LuIn3 [Pm-3m] was studied in DFT (PBEsol) (remark: without LO-TO splitting), where its highest zone-center phonon frequency equals 143 cm⁻¹.
Within DFT-LDA, AlGaO6Sc2 [R3] is found to have a volume of 9.9 Å³ per atom.
Within DFT (PBEsol), Ge3S4Sn [C2/m] (-2% equibiaxial strain in (001)) is found to have an energy relative to the unstrained cell of 6.770 meV/atom and a mean in-plane stress, positive in tension of -2.387 GPa.
Within MACE-MPA-0 (machine-learned potential), NbRuMo [P3m1] (remark: without LO-TO splitting) is found to have a highest zone-center phonon frequency of 210 cm⁻¹.
As5In8P3 [Pm] (Pm ordering, 42% unlike pairs) was studied in LAK (remark: doubtful: it includes the strain energy of another functional's geometry), where its formation energy equals -0.44 eV per atom.
Within DFT (PBE), Pb3SeSnTe3 [P4/mmm] is found to have an elastic constant C44 of 14.56 GPa, a Poisson's ratio (Hill average) of 0.248, a longitudinal speed of sound in a polycrystal of 3.151 km/s, a transverse speed of sound in a polycrystal of 1.825 km/s and an elastic Debye temperature of 187.2 K.
Within DFT (r2SCAN), Ba2BiO6Sb [P4/mmm] is found to have a density of states within about 0.2 eV of the Fermi level of 0.136 states/eV per atom.
Within HSE03, a sheet of W2HfS3Se3 (remark: doubtful) is found to have an ionization potential of 5.95 eV.
O6ReW [P4/mmm] was studied in DFT (PBEsol) (remark: doubtful), where its lattice constant c equals 3.786 Å.
pyrite-type NiS2 [Pa-3] (-1% equibiaxial strain in (001)) was studied in PET-MAD-S 1.6 (machine-learned potential), where its volume equals 14.6 Å³ per atom. As measured, unstrained NiS2 (Pa-3) has a volume of 15.24 Å³/atom (135 K, diffraction).
AlInN3Sc [P3m1] was studied in DFT (PBE), where its density equals 5.747 g/cm³, its mean distance to the nearest neighbour equals 2.190 Å, its lattice constant a equals 3.151 Å, its lattice constant c equals 7.689 Å and its mean distance from the Al site to its 6 nearest neighbours equals 2.135 Å.
AlGaN2 [P3m1] was studied in DFT (PBEsol), where its volume equals 10.9 Å³ per atom.
HfZrTi2S8 [Pm] (-2.4% biaxial strain in the (001) plane) was studied in DFT (PBEsol), where its lattice constant a equals 6.243 Å, its lattice constant b equals 3.562 Å, its lattice constant c equals 10.04 Å, its density equals 4.842 g/cm³, its mean distance to the nearest neighbour equals 2.448 Å and its shortest distance from S to its first shell of neighbours equals 2.383 Å.
Within MACE-MPA-0 (machine-learned potential), Co9NbTa2 [P4/mmm] is found to have a volume of 12.2 Å³ per atom.
Bi2Te3 [R-3m] (-1% equibiaxial strain in (0001)) was studied in PBE+D3(BJ), where its theoretical band gap equals 0.28 eV. In experiments on unstrained Bi2Te3 (R-3m), the band gap is 0.15 eV (0 K).
Si2TiZr [Pmc21] (uniaxial strain ∥ [001]: +2%) was studied in DFT (PBE), where its theoretical band gap equals 0.00 eV.
Within MACE-MPA-0 (machine-learned potential), NiPd2PtSi4 [Pm] (uniaxial strain ∥ [010]: +2.25%) is found to have a volume of 14.3 Å³ per atom.
VHfTaC3 [P-3m1] (-0.8% uniaxial strain along [0001]) was studied in DFT (PBE), where its volume equals 10.9 Å³ per atom.
Within PET-OMat-S (machine-learned potential), AgAuBa2Bi2 [P-6m2] (uniaxial strain ∥ [0001]: -3%) is found to have an energy relative to the unstrained cell of 2.723 meV/atom and a uniaxial stress, positive in tension of -0.811 GPa.
Ga6Sb5As [P3m1] was studied in MACE-MPA-0 (machine-learned potential) (remark: without LO-TO splitting), where its highest zone-center phonon frequency equals 227 cm⁻¹.
Co4F13K [I-4] was studied in PBE+U, where its formation energy equals -2.18 eV per atom.
Ta5As6 [P63/mcm] was studied in DFT (PBE), where its density of states within about 0.4 eV of the Fermi level equals 0.496 states/eV per atom.
Within DFT-LDA, CdCl2 [R-3m] (-0.75% equibiaxial strain in (0001)) is found to have an energy relative to the unstrained cell of 0.581 meV/atom and a mean in-plane stress, positive in tension of -0.533 GPa.
O6Pb2TiZr [Pmm2] (+1% equibiaxial strain in (010)) was studied in MACE-MPA-0 (machine-learned potential) (remark: doubtful: it relaxed to a cell whose proportions differ from the given one's by over 8%), where its volume equals 14.9 Å³ per atom.